First-principles data

Compound, Symmetry, System, Theory, Remark, Result, experiment
Li2TaVO6, R3, -, optB88-vdW, -, V/N 10 Å3/atom, -
FeCoO2, P4/mmm, (001) in-plane biaxial strain of +1.5%, DFT-PBEsol, not the ground state, V/N 9 Å3/atom, -
B2NAs, C2/m, -, rVV10, -, average distance from the As site to its 3 nearest neighbors 2.154 Å, -
InAl3PAs3, Pm, "ε_[001] = -0.8%, uniaxial", DFT-PBEsol, -, V/N 23 Å3/atom, -
La2LuCr3O9, P63cm, -, PBE+U, -, maximum spin magnetic moment on a single atom 2.930 Bohr magnetons, -
Fe4AsPCl2, P4mm, +2% biaxial strain in the (001) plane, PBE+D3(BJ), -, V/N 17 Å3/atom, -
Mg2CrWO8, Amm2, -, DFT (r2SCAN), -, calculated electronic band gap 2.9 eV, -
CuAlO2, R-3m, on the lattice of CuCrO2, DFT-PBE, -, average nearest-neighbor distance ⟨d_NN⟩ 1.926 Å; average distance from the Al site to its 6 nearest neighbors 1.984 Å, -
MgGeN2, R-3m, "under uniaxial strain of +1.6% in the [0001] direction, other dimensions fixed", DFT-PBE, -, frequency of the lowest Γ-point optical mode (negative values denote imaginary frequencies) 193.7 cm-1; average high-frequency dielectric constant 6.473; directionally averaged long-wavelength refractive index 2.544; birefringence Δn (n_e − n_o) -0.203, -
WSe3, P4/ncc, -, DFT-PBE, -, calculated electronic band gap 0.3 eV, -
HfZrO4, P-4m2, under 12 GPa, vdW-DF, without LO-TO splitting, highest optical phonon frequency at Γ 671 cm-1, -
Zn2SSe, P3m1, -, WC, -, calculated electronic band gap 1.2 eV, -
Zn5Se2Te3, I-4m2, "ε_[001] = +1.5%, uniaxial", DFT (LDA), -, V/N 26 Å3/atom, -
Al2O3, R-3, -, PET-MAD-S 1.6 (machine-learned potential), -, total energy with respect to the C2/m structure 56.96 meV/atom, -
PbSiAs2, R3m, under 4.5 GPa, DFT (LDA), doubtful: the cell's symmetry or starting geometry may have kept it from a lower structure, V/N 24 Å3/atom, -
RuCo3Si4, R3, +4.5% biaxial strain in the (10-10) plane, DFT-PBEsol, -, electronic density of states near the Fermi level (within about 0.2 eV) 0.565 states/eV per atom; DOS spin polarization near E_F -35.37 %; maximum spin magnetic moment on a single atom 0.297 Bohr magnetons; average in-plane stress (tensile positive) 15.63 GPa, -
Hf3S4Se2, -, "2D sheet, uniaxial ΔL/L_0 = +1% along the in-plane direction orthogonal to a shortest lattice vector", DFT-PBE, -, ionization potential 5.9 eV, -
InBP2, R3m, (0001) in-plane biaxial strain of -3.6%, DFT (r2SCAN), -, electronic density of states near the Fermi level (within about 0.2 eV) 0.174 states/eV per atom; mean Fermi velocity ⟨v_F⟩ 4.227 10⁵ m/s, -
Zr5C2N3, C2/m, "ε_[100] = -0.75%, uniaxial", DFT-PBE, -, electronic density of states near the Fermi level (within about 0.2 eV) 0.278 states/eV per atom, -
LiAgH2, R-3m, -, DFT-PBEsol, -, calculated electronic band gap 0.2 eV, -
ScBi2FeO6, R3, (0001) in-plane biaxial strain of -2%, PBEsol+U, -, calculated electronic band gap 2.0 eV, -
BaNbMnP2, I-4m2, -, DFT-PBE, -, calculated electronic band gap 0.0 eV, -
Na2CoInF7, Ima2, -, PBE+U, -, total magnetic moment per atom 0.3 Bohr magnetons per atom, -
TaNb4C5, R-3m, -, PET-OMAD-S (machine-learned potential), -, heat of formation -0.6 eV atom⁻¹, -
YAlN2, R-3m, -, DFT-PBEsol, -, single-crystal elastic constant C13 96.98 GPa; single-crystal elastic constant C33 412.6 GPa; single-crystal elastic constant C44 114.1 GPa, -
CaSrPt2O6, P-6m2, -, DFT-PBEsol, -, hole conductivity effective mass (directional harmonic mean) 1.658 m_e, -
InAlSb2, I-42d, -, DFT-PBEsol, without LO-TO splitting, highest optical phonon frequency at Γ 311 cm-1, -
3R-WS2, -, (0001) in-plane biaxial strain of -1.5%, PBE+D3(BJ), without LO-TO splitting, highest optical phonon frequency at Γ 438 cm-1, "WS2 (P63/mmc): highest zone-centre phonon = 438 cm⁻¹ (at 300 K, by infrared reflectance, on a pressed pellet)"
TiSnS3Te, P3m1, -, DFT (LDA), -, V/N 22 Å3/atom, -
HfO2, P3121, -, DFT-PBE, -, heat of formation -3.3 eV atom⁻¹, "HfO2 (P21/c): formation enthalpy = -1145 kJ/mol (298 K, Barin thermochemical tables)"
Sb2Te3, R-3m, under 6 GPa, PBE+D3(BJ), without LO-TO splitting, highest optical phonon frequency at Γ 182 cm-1, "Sb2Te3 (rhombohedral, R-3m) at ambient pressure: highest zone-centre phonon = 165 cm⁻¹ (Raman spectroscopy)"
Sb2Se2Te, -, sheet, DFT-PBE, -, calculated electronic band gap 0.7 eV, -